Crystal & Symmetry & lab value & Functional & Result \\
\hline
W4Mo4C3 & P2/m & - & r2SCAN meta-GGA & calculated E_gap 0.00 eV \\
scheelite-type hafnium(IV) silicate & - & HfSiO4 (I41/amd): volume 10.73 Å³/atom (diffraction) & r2SCAN meta-GGA & volume 9.7 Å^3/atom \\
TiS2 & Pbcn & - & DFT (PBE) & calculated Eg^dir 0.46 eV \\
MgSn2F6 & C2/c & - & a learned potential, at 300 K with vibrations, on a structure that the potential relaxed and DFT didn't & finite-temperature volume V at room temperature (MLIP, vibrations included) 20.07 Å^3/atom \\
Heusler ScAu2Al & - & - & DFT-LDA & density 11.54 g cm⁻³; density of states at the Fermi level 0.46 per eV per atom \\
Hg2AuSe2F & C2 & - & r2SCAN+D4 & calculated Eg^dir 1.99 eV \\
Ca2TiReO6 & P21/m & - & r2SCAN meta-GGA & volume 11.4 Å^3/atom \\
sodium tetrathiosilicate (Na4SiS4) & P-43m & - & DFT (PBE) & calculated E_gap 1.83 eV \\
SrCaSn & Pnma & - & r2SCAN meta-GGA & shear modulus 21.7 GPa; Young's modulus E 53 GPa \\
K2La2Ti3O10 & I4/mmm & - & r2SCAN meta-GGA & shear modulus 60 GPa; Young's modulus E 154 GPa \\
Ca3Mn2FeGe3 & Pmmn & - & r2SCAN meta-GGA & formation energy per atom -0.52 eV/atom \\
monoclinic potassium chlorate(V) & P2_1/m & density 2.34 g/cm³ (monoclinic) & DFT (PBE) & density 2.15 g cm⁻³; energy relative to competing phases 65 meV per atom; E_coh 3.07 eV/atom \\
NaLiSi2 & C2/c & - & r2SCAN meta-GGA & calculated Eg^dir 0.92 eV \\
AlMoCl6 & R-3 & - & r2SCAN+U+rVV10 & calculated E_gap 3.90 eV \\
Ce2(CN2)N2 & P-3m1 & - & r2SCAN+rVV10 & shear modulus 20 GPa; Young's modulus E 56 GPa \\
ZrH & Pm-3 & - & DFT (PBEsol) & formation energy per atom -0.47 eV/atom \\